Calculated properties

Formula  Space group  System  lab value  Functional  Remark  Result
Mg2Hg4SeS5  P1  -  -  DFT-PBEsol  -  ΔHf -0.58 eV per atom
Ni2Cu7  P-31m  (10-10) surface plane, 7.5 Å film  -  DFT-HSE06  doubtful: it includes the strain energy of another functional's geometry  surface energy 1.79 J/m2
SrRuIrGa2  I-4m2  -  -  DFT-PBEsol  -  density of states within about 0.2 eV of the Fermi energy 0.644 states/eV per atom
delta-AuSn  P63/mmc  -  -  revTPSS  -  density of states within about 0.4 eV of the Fermi energy 0.345 states/eV per atom
rock-salt KBr  Fm-3m  -  volume 35.69 Å³/atom (diffraction)  DFT-r2SCAN  -  mean atomic volume 36.1 Å³/atom
TiV2C2  -  (11-20)-oriented slab, about 7 Å thick (on the ordered crystal's own axes), with Zr for the outermost Ti  -  DFT-PBEsol  -  density of states within about 0.2 eV of the Fermi energy 0.678 states/eV per atom; spin polarization P close to the Fermi level 17.71 %; highest spin magnetic moment among all atomic sites 0.371 μ_B
Ti2Ag  I4/mmm  tungsten-on-silver substitution (W_Ag), 1 in 9  -  DFT-r2SCAN  -  unit-cell edge length a 2.996 Å; c-axis length 11.33 Å; mean distance between the dopant and its 12 nearest neighbours 2.885 Å; volume change per atom -0.720 %
Ba3Ti2MnO9  P-3m1  neutral missing barium atom (V_Ba) (site 2 of 2), 30-atom cell  -  PBEsol+DMFT  -  maximum dynamically screened moment of a d shell in the paramagnetic state 2.625 μ_B; largest instantaneous d-electron local moment 2.941 μ_B